DFT results

Task: estimate the r2SCAN+rVV10 result for Ag2OF3 (space group P-1).
Answer: gap slope with pressure -44.7 meV/GPa, theoretical gap slope with log volume 1.92 eV, theoretical least direct gap slope with log volume 1.69 eV, log moment slope with log volume 0.37 and hydrostatic bulk modulus 43.0 GPa

Q: What does r2SCAN meta-GGA give for HgZnS2 (space group Pmn21)?
A: The gap slope with pressure is 35.0 meV/GPa, the theoretical gap slope with log volume is -2.33 eV, the theoretical least direct gap slope with log volume is -2.33 eV and the hydrostatic bulk modulus is 66.6 GPa.

Q: What does r2SCAN+U give for MnTiF6 (space group Fm-3m)?
A: The gap slope with pressure is -89.4 meV/GPa, the theoretical gap slope with log volume is 7.21 eV, the theoretical least direct gap slope with log volume is 7.17 eV, the log moment slope with log volume is 0.06 and the hydrostatic bulk modulus is 80.6 GPa.

Q: What does r2SCAN meta-GGA give for Nb1 O2 (space group P2_1/c, No. 14)?
A: The gap slope with pressure is -4.1 meV/GPa, the theoretical gap slope with log volume is 0.92 eV, the theoretical least direct gap slope with log volume is 1.77 eV and the hydrostatic bulk modulus is 228 GPa.
Experimentally, Nb1 O2 (distorted rutile (alpha), I41/a) has a bulk modulus of 236 GPa (single crystal, ultrasonic measurements).